Simulation summary

* CuZn2Al6 [P-62m]: HSE06 hybrid DFT cell volume per atom 16 Å³ per atom
* Cd3Hg2Se5 [R3m], (10-10) in-plane biaxial strain of -1%: Stillinger-Weber (force field) cell volume per atom 28 Å³ per atom
* Fe10SiGe [C2/m]: SevenNet-l3i5 (machine-learned potential) cell volume per atom 11 Å³ per atom
* Mg3HgTe4 [P-43m], at 2 GPa: r2SCAN meta-GGA cell volume per atom 33 Å³ per atom
* Ca2Al2Se5 [P-3m1], (0001) in-plane biaxial strain of +1.5%: r2SCAN+D3(BJ) cell volume per atom 26 Å³ per atom
* PdGe (palladium monogermanide) [R-3m]: r2SCAN meta-GGA cell volume per atom 17 Å³ per atom [experiment: PdGe (Pnma): volume = 15.75 Å³/atom (diffraction)]
* Nb2VMn3 [P4/mmm], (110) in-plane biaxial strain of +1%: MACE-MPA-0 (machine-learned potential) cell volume per atom 14 Å³ per atom
* BeHgCdSe3 [Imm2]: r2SCAN meta-GGA cell volume per atom 25 Å³ per atom
* CV2 [P-3m1], uniaxially strained by -1.2% along [11-20]: r2SCAN meta-GGA cell volume per atom 11 Å³ per atom [experiment: unstrained CV2 (Pbcn): volume = 10.99 Å³/atom (diffraction)]
* Ag3TeF [R3]: r2SCAN meta-GGA cell volume per atom 21 Å³ per atom
* tetradymite-type Hf2PTe2: optB88-vdW cell volume per atom 25 Å³ per atom
* beta-BaHfP2O8, (0001) in-plane biaxial strain of +1.5%: DFT (PBEsol) cell volume per atom 15 Å³ per atom
* GaAl3P3Sb [Cm]: HISS cell volume per atom 22 Å³ per atom
* Fr6Se2IBr [P-6m2], (0001) in-plane biaxial strain of -2%: DFT (PBEsol) cell volume per atom 55 Å³ per atom
* La2Zr2O7 [C2/m]: r2SCAN meta-GGA cell volume per atom 18 Å³ per atom [experiment: La2Zr2O7 (Fd-3m): volume = 14.26 Å³/atom (diffraction)]
* Al4BAs3Sb2 [Cm]: DFT (PBEsol) cell volume per atom 23 Å³ per atom
* Mo4RuAlN2 [P-6m2]: PET-MAD-S 1.6 (machine-learned potential) cell volume per atom 12 Å³ per atom
* VWRhAu [Pmmm]: DFT (PBEsol) cell volume per atom 14 Å³ per atom
* GaSc2In2N5 [C2/m]: PET-OMAD-S (machine-learned potential) cell volume per atom 11 Å³ per atom
* MgCdSi2Sb2P2 [C2]: DFT (PBEsol) cell volume per atom 25 Å³ per atom
* Ba2SrIn2AsP3 [Cm]: r2SCAN50+SOC cell volume per atom 28 Å³ per atom
* Ta2V3Cr [R-3m]: r2SCAN meta-GGA cell volume per atom 15 Å³ per atom
* CaV2O6 [C2/m], -1.5% biaxial strain in the (001) plane: r2SCAN meta-GGA (remark: doubtful: two programs disagree under PBEsol) cell volume per atom 14 Å³ per atom
* rhombohedral sulfur [R-3], under 2 GPa pressure: vdW-DF3-opt1 cell volume per atom 20 Å³ per atom [experiment: S (R-3) at ambient pressure: volume = 23.56 Å³/atom (183 K, diffraction)]